First-principles data

Mn2AlB2 MAB phase (Cmmm)
functional: DFT (r2SCAN)
N(E) within ~0.2 eV of EF: 0.317 states/eV per atom
spin polarisation in the vicinity of the Fermi level: 50.65 %
highest spin magnetic moment among all atomic sites: 0.511 μ_B
experiment: ordered moment 0.71 μB (for Mn, 1.6 K, neutron powder diffraction)

intermetallic CoAl3 (P63/mmc)
functional: hybrid DFT (HSE06)
V/N: 13.6 A^3/atom

intermetallic V3Fe4 (I4/mmm), biaxially strained by -1% in the (001) plane
functional: PET-OMat-S (machine-learned potential)
total energy per atom referenced to zero strain: 2.263 meV atom⁻¹
mean biaxial stress (tension positive): -2.977 GPa

intermetallic W2Ru (Cmcm)
functional: DFT (PBEsol)
calculated energy gap: 0.00 eV

Fe5Pd (P-3m1)
functional: WC
calculated energy gap: 0.00 eV

YMnC2 (Cmcm), spins up-down-up-down
functional: hybrid DFT (HSE06)
remark: doubtful: it includes the strain energy of another functional's geometry
ΔE vs. the calculation with initially parallel spins: 155.2 meV per Mn atom

CaRh3Ge2 (P6/mmm)
functional: HISS
isotropic shear modulus μ (Hill approximation): 86.75 GPa
polycrystalline Young's modulus (Hill): 220.2 GPa
elastic stiffness constant C11: 244.6 GPa
elastic stiffness constant C12: 73.98 GPa
elastic stiffness constant C13: 126.2 GPa
elastic stiffness constant C33: 330.5 GPa

NaAgC2 (sodium silver carbide) (P42/mmc)
functional: DFT (PBEsol)
electron effective mass m*: 0.27 mₑ

Sr2Mn3Bi2O2 (I4/mmm), no spin
functional: DFT (PBEsol)
V/N: 18.3 A^3/atom

C32H22CuN8O4S4 (P1)
functional: r2SCAN+D3(BJ)
remark: doubtful
hole effective mass mh* harmonically averaged over directions: 3.926 mₑ

TaS2H (R3m)
functional: rMS-RPBEl
hole effective mass mh* harmonically averaged over directions: 0.894 mₑ

magnetite (ferrosoferric oxide) (Fd-3m), under uniaxial strain of +2% in the [110] direction, other dimensions fixed
functional: MACE-MPA-0 (machine-learned potential)
total energy per atom referenced to zero strain: -15.11 meV atom⁻¹
uniaxial stress (tension positive): 1.227 GPa

intermetallic MgPtGa (I4mm)
functional: hybrid DFT (HSE06)
N(E) within ~0.2 eV of EF: 0.217 states/eV per atom
mean Fermi velocity ⟨vF⟩: 10.35 10⁵ m/s

ZnBi2S4 (zinc bismuth sulfide) (P-3m1)
functional: PBEsol+D3(BJ)
electron effective mass m*: 0.76 mₑ

Zr2PtIr3Si4 (P-4m2)
functional: AM05
enthalpy of formation: -0.98 eV per atom

intermetallic Y2CuZn4Ga3 (P-4m2), biaxially strained by -2% in the (100) plane
functional: r2SCAN+SOC
remark: doubtful
N(E) within ~0.2 eV of EF: 0.306 states/eV per atom

Be2Sn3Se4Te (R3m), in the unit cell of Cd3Be2Se4Te
functional: DFT (r2SCAN)
N(E) within ~0.2 eV of EF: 0.261 states/eV per atom

Mn2Ag2AsS6 (C2/m), spins ferromagnetic
functional: hybrid DFT (HSE06)
net spin moment: 0.64 Bohr magnetons per atom

tetragonal magnesium fluoride, biaxially strained by +2% in the (110) plane
functional: GW (G₀W₀@PBEsol)
calculated Eg^dir: 11.18 eV
experiment: unstrained MgF2 (P42/mnm): band gap 12.0 eV

ZnPtSn (F-43m)
functional: DFT (r2SCAN)
V/N: 19.5 A^3/atom

Sr3Cd2SnGe (C2/m)
functional: DFT (PBEsol)
remark: doubtful: it relaxed to a cell whose proportions differ from the given one's by over 8%
enthalpy of formation: -0.49 eV per atom

intermetallic LaIr2In9 (P6/mmm)
functional: DFT (PBEsol)
V/N: 23.3 A^3/atom

C2HgN2 (I-42d)
functional: GLLB-SC
hole effective mass mh* harmonically averaged over directions: 3.063 mₑ

NpNi2Si2 (neptunium nickel silicide) (I4/mmm), biaxially strained by +1.5% in the (110) plane
functional: hybrid DFT (HSE06)
calculated energy gap: 0.00 eV